Simulation summary

## NbMoAl6 (space group P4/mmm), -1.5% uniaxial deformation along [001]
hybrid DFT (HSE06) results
mean atomic volume: 15 Å³ per atom

## ordered Mg0.5Cd0.25Zn0.25S (space group Cm), at a pressure of 6 GPa
DFT (PBEsol) results
harmonic mean of the directional hole effective masses: 0.488 m₀

## carbon bisulfide (space group Pnma)
r2SCAN+rVV10 results
harmonic mean of the directional hole effective masses: 2.221 m₀

## Gd2CN2O2 (space group P-3m1), under biaxial strain of -1.6% in the (0001) plane
hybrid DFT (HSE06) results
maximum spin magnetic moment on a single atom: 6.843 μB

## magnesium tetraboride (space group Pnma)
hybrid DFT (HSE06) results
electron effective mass: 0.44 m₀

## TaW2Pt (space group Fm-3m)
EAM (force field) results
Voigt–Reuss–Hill shear modulus: 91.28 GPa
E_VRH: 243.9 GPa
elastic tensor component C11: 341.9 GPa
elastic tensor component C12: 200.7 GPa
elastic tensor component C44: 108.4 GPa
Voigt-Reuss-Hill Poisson ratio ν_VRH: 0.336

## Hf2ZnC (space group Cmcm)
DFT (r2SCAN) results
cell length a: 3.252 Å
b: 17.08 Å
c-axis length: 4.489 Å
mass per unit volume: 11.57 g/cc
nearest-neighbor distance averaged over all atoms: 2.342 Å

## PbB2HfO6 (space group R-3)
DFT (PBEsol) results
static dielectric constant: 21

## AlIn3Br12 (space group C2), +2.4% biaxial strain in the (100) plane
HSE06+D3 results
distance from In to its farthest first-shell neighbor: 2.714 Å
strain perpendicular to the (100) plane: -0.874 %

## Ta2AlC MAX phase (space group P6_3/mmc), at a pressure of 10 GPa
r2SCAN+SOC results
DOS within ~0.2 eV of E_F: 0.302 states/eV per atom

## LiAgAlGaS4 (space group I-4)
hybrid DFT (HSE06) results
mean atomic volume: 21 Å³ per atom

## ordered IrRh2Al1.5Ga1.5 (space group Pmmm), +0.8% uniaxial deformation along [100]
CHGNet 0.3.0 (machine-learned potential) results
mean atomic volume: 14 Å³ per atom

## zinc selenogallate (space group Fd-3m), -4.5% uniaxial deformation along [110], cell otherwise fixed
PET-OMat-S (machine-learned potential) results
elastic strain energy: 16.78 meV/atom
uniaxial stress (+ tensile, − compressive): -5.473 GPa

## MnFe2Si (space group Fm-3m), under biaxial strain of -1% in the (001) plane
hybrid DFT (HSE06) results
net spin moment: 1.8 μ_B/atom
observed: unstrained MnFe2Si (L21, Fm-3m): saturation moment per atom 0.44 μB (spontaneous magnetisation at 4.2 or 5 K)

## wurtzite beryllium selenide
SCAN results
electron effective mass: 0.39 m₀

## Zn2MoO4 (space group C2/c)
DFT (PBEsol) results
E_form: -1.6 eV per atom

## C5H4F2OS2 (space group C2/c)
HSE06+D3(BJ) results
remark: without LO-TO splitting
maximum zone-center phonon frequency (no LO-TO splitting): 3186 cm-1

## ordered Sr2Ir2GaSi0.5Ge0.5 (space group I4mm), -1.2% uniaxial deformation along [100]
TM results
DOS within ~0.4 eV of E_F: 0.495 states/eV per atom

## BaPd2Te4 (space group P2_1/m)
MACE-MPA-0 (machine-learned potential) results
remark: without LO-TO splitting
maximum zone-center phonon frequency (no LO-TO splitting): 196 cm-1

## neptunium (space group Pnma)
BEEF-vdW results
mean atomic volume: 19 Å³ per atom
observed: volume 19.22 Å³/atom (diffraction)

## TiAu2 (space group I4/mmm), under biaxial strain of -0.75% in the (110) plane
AM05 results
remark: doubtful: the smearing may have much effect on the result
DOS within ~0.2 eV of E_F: 0.714 states/eV per atom
spin polarisation in the vicinity of the Fermi level: 11.69 %
maximum spin magnetic moment on a single atom: 0.112 μB

## UPtSn (space group P-62m)
HISS results
calculated bandgap energy: 0.0 eV

## U2W (space group I4/mmm)
MACE-MPA-0 (machine-learned potential) results
remark: without LO-TO splitting
maximum zone-center phonon frequency (no LO-TO splitting): 113 cm-1

## TiPtSi (space group P6_3mc)
PET-OMat-S (machine-learned potential) results
mean atomic volume: 16 Å³ per atom

## Hf4Fe3Co (space group Pmmm)
DFT (PBEsol) results
mean atomic volume: 15 Å³ per atom

## PbBi3Fe3TiO12 (space group R3)
MACE-MPA-0 (machine-learned potential) results
Voigt–Reuss–Hill shear modulus: 40.80 GPa
E_VRH: 106.6 GPa
elastic tensor component C11: 206.6 GPa
elastic tensor component C12: 99.69 GPa
elastic tensor component C13: 33.28 GPa
elastic tensor component C33: 128.3 GPa

## Au2CdSiS2Se2 (space group C2)
DFT (PBEsol) results
harmonic mean of the directional hole effective masses: 0.575 m₀
Voigt–Reuss–Hill shear modulus: 9.16 GPa
E_VRH: 25.55 GPa
Voigt-Reuss-Hill Poisson ratio ν_VRH: 0.395
aggregate compressional wave velocity V_P: 2.781 km/s

## C8H12O4 (space group P-1), at a pressure of 8 GPa
DFT (LDA) results
electron effective mass: 2.60 m₀

## Mn8N (space group Fm-3m)
MACE-MPA-0 (machine-learned potential) results
E_form: -0.1 eV per atom

## SnSi6C2Ge5 (space group R3m), at 6 GPa
TM results
DOS within ~0.4 eV of E_F: 0.086 states/eV per atom

## Fe9Al2Pt (space group P-3m1)
PET-OMat-S (machine-learned potential) results
mean atomic volume: 12 Å³ per atom

## PtS2F2 (space group C2/m)
rev-vdW-DF2 results
mean atomic volume: 19 Å³ per atom